Calculated properties

formula; space group; case; functional; remark; result; experiment
CuBiW2O8; P1, triclinic; +1% (001) biaxial strain, out-of-plane dimension fixed; HSE06; -; computed minimum direct band gap 2.429 eV; unstrained CuBiW2O8 (P1): smallest direct gap 1.95 eV (powder, optical absorption)
WRu2Ni; P4/mmm, tetragonal; -; LDA; -; lowest optical phonon frequency at Γ (imaginary shown as negative) 130.2 cm-1; -
BaPb2SrO4; P4/mmm, tetragonal; -; PBEsol; doubtful: the cell and its end members may not have kept one structure; excess enthalpy over a mechanical mixture of Pm-3m Ba3SrO4 and Pm-3m Pb3SrO4 -16.26 meV atom⁻¹; -
BeZnS2; P3m1, trigonal; [1-100] axis strained uniaxially by -3%; MACE-MPA-0 (machine-learned potential); -; "strain-induced change in total energy 5.080 meV atom⁻¹; stress along the uniaxial loading direction (positive for tension) -3.123 GPa"; -
Sr4MgAsP7; Cm, monoclinic; -; r2SCAN; -; volume per atom 25.1 Å3/atom; -
Nb4C3N; P4/mmm, tetragonal; -; rSCAN; doubtful: it includes the strain energy of another functional's geometry; heat of formation -0.83 eV per atom; -
Bi2Se2Te; I4/mmm; -; r2SCAN; -; "calculated density 7.613 g/cm3; mean NN distance 3.053 angstrom; a 4.819 angstrom; cell length c 13.22 angstrom; avg. NN distance at the Se site (4 neighbors) 2.856 angstrom"; Bi2Se2Te (tetradymite structure, R-3m): density 7.94 g/cm³ (from X-ray cell)
AuCuCl6; R-3, rhombohedral; -; rev-vdW-DF2; without LO-TO splitting; maximum zone-center phonon frequency (no LO-TO splitting) 293 cm-1; -
In2Al3P5; I-4m2, tetragonal; at 3 gigapascals; HISS; without LO-TO splitting; maximum zone-center phonon frequency (no LO-TO splitting) 485 cm-1; -
TiVAlN; P-6m2; -; MS-B86bl; -; density of states N(E) averaged over approximately EF ± 0.2 eV 0.640 states/eV per atom; -
Ti2AgPdGa2; P-6m2, hexagonal; at 12 gigapascals; HSE06; -; computed band gap 0.00 eV; -
SrAuZn2Ge; I4mm; -; AM05; -; density of states N(E) averaged over approximately EF ± 0.2 eV 0.307 states/eV per atom; -
TiVGe2Si2; C2, monoclinic; keeping the TiNbGe2Si2 lattice; PBEsol; -; "density of states N(E) averaged over approximately EF ± 0.2 eV 0.413 states/eV per atom; directionally averaged bare plasma frequency 3.557 eV; directionally averaged resistivity–mean free path product 20.19 10⁻¹⁶ Ω m²"; -
Ca2BN2H; R-3m, rhombohedral; -; HSE06; -; volume per atom 15.7 Å3/atom; Ca2BN2H (Pnma): volume 14.04 Å³/atom (diffraction)
LaPtSb; P63/mmc, hexagonal; -; r2SCAN; -; volume per atom 25.6 Å3/atom; -
AlB2PAs2; Imm2, orthorhombic; -; AK13; -; computed minimum direct band gap 2.259 eV; -
InGa3N2As2; R3m, rhombohedral; -; optB86b-vdW; doubtful: it includes the strain energy of another functional's geometry; heat of formation 0.03 eV per atom; -
Y2ZrN3; P-3m1, trigonal; -; PET-OMAD-S (machine-learned potential); -; volume per atom 13.3 Å3/atom; -
CsRb2Au3Sb2; R-3m, rhombohedral; keeping the CsRb2Au3As2 lattice; PBEsol; -; computed band gap 0.77 eV; -
GeSiC2; P-4m2, tetragonal; (001) in-plane biaxial strain of -1.2%; r2SCAN; without LO-TO splitting; maximum zone-center phonon frequency (no LO-TO splitting) 815 cm-1; -
Ta3S2; I4/mmm; -; rev-vdW-DF2; -; volume per atom 17.1 Å3/atom; Ta3S2 (Aem2): volume 18.05 Å³/atom (diffraction)
HfZr3Pd2; P4mm, tetragonal; at 8 gigapascals; LDA; -; density of states N(E) averaged over approximately EF ± 0.2 eV 0.621 states/eV per atom; -
Rb3K3TeS2Se3; R3, rhombohedral; -; r2SCAN; -; volume per atom 37.3 Å3/atom; -
chalcopyrite ZnGeP2; I-42d, tetragonal; [100], [001] shear strain component = +3.38%; PBEsol+D3(BJ); -; computed minimum direct band gap 1.177 eV; unstrained ZnGeP2 (chalcopyrite, I-42d): smallest direct gap 2.37 eV (300 K, A transition, pseudodirect material)
YCuOS; P4/nmm; on the lattice of YCuOSe; PBEsol; -; "mean NN distance 2.326 angstrom; avg. NN distance at the S site (4 neighbors) 2.419 angstrom"; -
BaSr2GaO; P4/mmm, tetragonal; -; HSE06; -; density of states N(E) averaged over approximately EF ± 0.2 eV 0.708 states/eV per atom; -
Nb6WAl; Pm-3, cubic; -; r2SCAN; -; heat of formation -0.14 eV per atom; -
Ca2VN3; C2/c; -; LDA; doubtful: it includes the strain energy of another functional's geometry; heat of formation -1.59 eV per atom; -
ScZrRhCu; F-43m; at 12 GPa; r2SCAN; -; volume per atom 15.9 Å3/atom; -
Au4In3GaO8; P-3m1, trigonal; -; HSE06; -; computed band gap 0.94 eV; -
Pt4Al7Sn; P-43m; -; r2SCAN; -; heat of formation -0.90 eV per atom; -
LuCuS2; P-421m; -; HSE06; -; computed band gap 2.22 eV; -